Simulation summary

With DFT-PBEsol, we obtain for zinc-blende BP (F-43m) (-1% uniaxial strain along [110]) an energy relative to the unstrained structure of 1.421 meV per atom and an applied uniaxial stress (σ > 0 for tension) of -3.927 GPa.

Calculations on trigonal dimolybdenum nitride (P-31m, no. 162) with rMS-RPBEl yield an atomic volume of 12.2 A^3/atom. As measured, Mo2N (I41/amd) has a volume of 11.76 Å³/atom (diffraction).

With DFT-PBEsol, we obtain for YPd2Al3 (P6/mmm) a formation energy of -0.87 eV atom⁻¹.

With DFT-PBEsol, we obtain for orthorhombic MgCd4S2Se3 (Imm2, no. 44) (-1.5% equibiaxial strain in (001)) an energy relative to the unstrained structure of 1.697 meV per atom and a ⟨σ_∥⟩ (tension positive) of -0.698 GPa.

Calculations on OsSi4P4 (P1) (+3% uniaxial strain along [010], other dimensions held) with DFT-r2SCAN (remark: without LO-TO splitting) yield a highest phonon wavenumber at q = 0 (without LO–TO splitting) of 509 cm⁻¹.

Calculations on CrB-type tantalum monoboride (+0.8% equibiaxial strain in (001)) with DFT (LDA) yield an atomic volume of 11.1 A^3/atom. Experimentally, unstrained TaB (Cmcm) has a volume of 11.21 Å³/atom (diffraction).

With DFT-PBEsol, we obtain for cubic Ti-W-Pt compound Ti2WPt (Fm-3m, no. 225) a formation energy of -0.55 eV atom⁻¹.

With DFT (LDA), we obtain for tetragonal Ti-Pt-Pd compound TiPt6Pd (P4/mmm, no. 123) (remark: doubtful: it includes the strain energy of another functional's geometry) a formation energy of -0.49 eV atom⁻¹.

With M06, we obtain for tetragonal ordered Ba0.5Sr0.5Te (P4/mmm, no. 123) (under uniaxial strain of +2% in the [001] direction) a theoretical electronic band gap of 3.03 eV.

Calculations on rhombohedral Ge3C (R3m, no. 160) with sX-LDA yield a theoretical electronic band gap of 0.00 eV.

With DFT-r2SCAN, we obtain for rhombohedral VTiCN (R3m, no. 160) (under 2.5 GPa) (remark: without LO-TO splitting) a highest phonon wavenumber at q = 0 (without LO–TO splitting) of 724 cm⁻¹.

Calculations on monoclinic Cu2B2STeSe2 (C2, no. 5) with DFT-r2SCAN yield a formation energy of -0.15 eV atom⁻¹.

With PET-OMat-S (machine-learned potential), we obtain for rhombohedral AlGeSi6 (R3, no. 146) a formation energy of 0.19 eV atom⁻¹.

Calculations on ZrCu2Sn (Fm-3m) with r²SCAN+SOC yield a near-Fermi-level density of states (DOS, window half-width ≈ 0.2 eV) of 0.394 states/eV per atom and an average v_F of 5.066 10⁵ m/s.

Calculations on rhombohedral AlBN2 (R3m, no. 160) (under uniaxial strain of -0.75% in the [0001] direction) with PET-OMat-S (machine-learned potential) yield an atomic volume of 8.2 A^3/atom.

Calculations on tetragonal hafnium thorium bromide HfThBr8 (I-4m2, no. 119) with DFT-PBEsol yield a harmonic mean of the directional hole effective masses of 0.740 m₀, an isotropic shear modulus μ (Hill approximation) of 20.07 GPa, a modulus of elasticity (Hill average) of 51.07 GPa, a c11 of 109.1 GPa and a c12 of 16.64 GPa.

With HISS, we obtain for monoclinic lanthanum diselenide (C2/m, no. 12) a theoretical electronic band gap of 2.35 eV. In experiments on LaSe2 (P21/c), the band gap is 1.06 eV (film, optical transmission).

Calculations on ZrFe3Co2 (Imm2) with MS1 yield an atomic volume of 13.0 A^3/atom.

With HISS, we obtain for tetragonal Ta-Ni compound TaNi (P4/nmm, no. 129) a Debye temperature from elastic constants of 380.3 K.

Calculations on tetragonal Nb-Cu compound Nb5Cu (P4/mmm, no. 123) with DFT-r2SCAN yield a near-Fermi-level density of states (DOS, window half-width ≈ 0.2 eV) of 0.956 states/eV per atom.

Calculations on TlMgBiBr6 (P312) with AM05 yield an atomic volume of 34.6 A^3/atom.

Calculations on monoclinic ordered CdSe0.8Te0.2 (C2/m, no. 12) with PET-OMAD-S (machine-learned potential) yield a lowest optical phonon frequency at Γ (imaginary shown as negative) of 43.93 cm⁻¹.

Calculations on rhombohedral ordered Zn0.75Cd0.25O2 (R-3, no. 148) with DFT-HSE06 yield a theoretical electronic band gap of 4.16 eV.

Calculations on rhombohedral zinc indium aluminum oxide Zn2In3AlO8 (R-3m, no. 166) with PET-OMAD-S (machine-learned potential) yield a lowest optical phonon frequency at Γ (imaginary shown as negative) of 77.53 cm⁻¹, an isotropic average of the lattice thermal conductivity tensor at room temperature of 11.97 W/mK, a lattice thermal conductivity perpendicular to the c axis at room temperature of 11.23 W/mK, a κ_L along the c axis at room temperature of 13.46 W/mK and an isotropic average of the lattice thermal conductivity tensor at room temperature in the absence of isotopic disorder of 12.08 W/mK.

Calculations on triclinic Te2O3F2 (P-1, no. 2) (+2% equibiaxial strain in (001)) with PET-MAD-S 1.6+D3(BJ) (machine-learned potential) yield an atomic volume of 14.6 A^3/atom.

With PBEsol+D3(BJ), we obtain for hexagonal copper(I) cyanide (P6mm, no. 183) a theoretical electronic band gap of 0.43 eV.

Calculations on cubic Nb-Rh-Au compound Nb6RhAu (Pm-3, no. 200) with DFT-PBEsol yield a formation energy of -0.21 eV atom⁻¹.

With DFT (LDA), we obtain for Sc2Si3Ge (R-3m) (on the lattice of Sc2Al3Ge) (remark: doubtful) a near-Fermi-level density of states (DOS, window half-width ≈ 0.2 eV) of 0.908 states/eV per atom.

With MACE-MPA-0 (machine-learned potential), we obtain for tetragonal lanthanum tin selenide La4SnSe3 (I4/mmm, no. 139) an atomic volume of 30.3 A^3/atom.

With DFT-r2SCAN, we obtain for tetragonal YScGa2O4Se2 (I4mm, no. 107) a formation energy of -2.44 eV atom⁻¹.

Calculations on monoclinic In4BAs2PSb2 (Cm, no. 8) with DFT-HSE06 yield a theoretical electronic band gap of 0.39 eV.

Calculations on In3Al2As4Sb (Imm2) with DFT-HSE06 yield an atomic volume of 27.3 A^3/atom.